{"compound": "SnGeO4", "space_group": "P2_12_12", "method": "PET-OMat-S (machine-learned potential)", "average lattice thermal conductivity at room temperature [W/m·K]": 11.73, "isotopically pure lattice thermal conductivity κ_pure at room temperature, averaged over x, y and z [W/m·K]": 11.96}
{"compound": "HfPdAgAl", "space_group": "F-43m", "method": "LAK", "formation enthalpy [eV per atom]": -0.34}
{"compound": "Ir4Ni", "space_group": "R-3m", "system": "-1% biaxial strain in the (0001) plane", "method": "r²SCAN", "wavenumber of the lowest-lying optical phonon at the Brillouin zone centre (negative if imaginary) [cm-1]": 68.96}
{"compound": "Ti2VAu", "space_group": "P42/mmc", "method": "HSE", "V/N [Å^3/atom]": 15.5}
{"compound": "Mg2SnPbS2Se2", "space_group": "Cm", "system": "+1% uniaxial strain along [001]", "method": "GGA-PBEsol", "remark": "doubtful", "low-frequency dielectric constant": 49.2}
{"compound": "fcc copper", "system": "+2% uniaxial strain along [001], other dimensions held", "method": "r²SCAN", "intrinsic resistivity at 300 K [uOhm cm]": 1.8, "experiment": "unstrained Cu (Fm-3m): resistivity 1.678 μΩ cm (polycrystal, 293 K, handbook value)"}
{"compound": "CuGaGe", "space_group": "F-43m", "method": "HISS", "remark": "without LO-TO splitting", "highest optical phonon frequency at Γ [cm-1]": 192}
{"compound": "Ge7Si3", "space_group": "R3m", "method": "GFN1-xTB (tight binding)", "remark": "doubtful: the gap is so narrow that the bands may be inverted", "m_e* [m_0]": 0.32}
{"compound": "Ca2PbS3", "space_group": "P-3m1", "method": "B3PW91", "theoretical minimum direct band gap [eV]": 3.279}
{"compound": "ScCu2Zn", "space_group": "Fm-3m", "method": "GGA-PBEsol", "V/N [Å^3/atom]": 14.1}
{"compound": "MnB4 (manganese tetraboride)", "space_group": "Pnnm", "method": "r²SCAN", "remark": "without LO-TO splitting", "highest optical phonon frequency at Γ [cm-1]": 968}
{"compound": "LuCu4Au", "space_group": "F-43m", "method": "r²SCAN", "formation enthalpy [eV per atom]": -0.36}
{"compound": "CoO2", "space_group": "R-3m", "method": "HISS", "largest atomic spin magnetic moment [Bohr magnetons]": 1.106}
{"compound": "Hf4C3O", "space_group": "Cmmm", "method": "PET-OMAD-S (machine-learned potential)", "G_VRH [GPa]": 150.4, "Young's modulus (Voigt–Reuss–Hill average) [GPa]": 370.2, "polycrystalline Poisson's ratio ν (Hill average)": 0.231, "longitudinal sound speed in the polycrystalline material [km s⁻¹]": 5.708, "speed of sound (shear waves, polycrystal) [km s⁻¹]": 3.377, "Θ_D (elastic) [K]": 485.7}
{"compound": "LaNbAl4", "space_group": "F-43m", "method": "r2SCAN-L", "V/N [Å^3/atom]": 18.9}
{"compound": "B1 aluminum nitride", "system": "-1.6% uniaxial strain along [111]", "method": "r²SCAN", "a [Å]": 4.016, "mass density [g cm⁻³]": 4.205, "average nearest-neighbor distance [Å]": 2.008, "minimum first-shell coordination distance d_min of Al [Å]": 2.008, "maximum first-shell bond length around aluminum [Å]": 2.008, "average lateral strain [%]": 0.121, "experiment": "unstrained AlN (P63mc): density 3.3 g/cm³ (ceramic, AlN > 97%); unstrained AlN (rock salt (B1), Fm-3m): a = 4.043 Å"}